DFT results

Lu5O12WY (P1) by PET-OMAD-S (machine-learned potential) → maximum zone-centre phonon frequency ω_max of the modelled cell 770.1 cm-1, alloy formation enthalpy from the R-3 parent compounds Y6WO12 and Lu6WO12 2.870 meV atom⁻¹
GeNb3Ta2 (R-3m) by r2SCAN → volume 17.8 A^3/atom
AuMoZr2 (P4/mmm) by vdW-DF-cx → near-Fermi-level density of states (DOS, window half-width ≈ 0.2 eV) 0.789 states/eV per atom, mean magnitude of the group velocity on the Fermi surface 3.971 10⁵ m/s
Cd2O5Zn3 (Cm) by BEEF-vdW → volume 14.3 A^3/atom
LaF2Cl (R-3m) by PBEsol+D3 → lowest Γ-point phonon frequency excluding acoustic modes (imaginary reported as negative) 56.67 cm-1
Cd3HgS3Te (Pc) by r2SCAN → conduction-band effective mass 0.11 m0
Mo7Ta (Cmmm) by vdW-DF2 (remark: doubtful: it includes the strain energy of another functional's geometry) → formation energy 0.01 eV atom⁻¹
AuC2K (P42/mmc), biaxially strained by -2.4% in the (001) plane by PBEsol (remark: without LO-TO splitting) → maximum zone-center phonon frequency (no LO-TO splitting) 2109 cm-1; vs experiment: unstrained AuC2K (P4/mmm): highest zone-centre phonon = 1997 cm⁻¹ (powder, Raman)
In2S (P-3m1) by HSE06 → volume 26.2 A^3/atom
MgPbSe2 (P-3m1) by SCAN → conduction-band effective mass 0.27 m0
Rh3Sn (P63/mmc) by PBEsol → near-Fermi-level density of states (DOS, window half-width ≈ 0.2 eV) 0.827 states/eV per atom
CuH6IrK2 (P-3m1), under biaxial strain of +1% in the (0001) plane, other dimensions fixed by TASK → calculated energy band gap 2.79 eV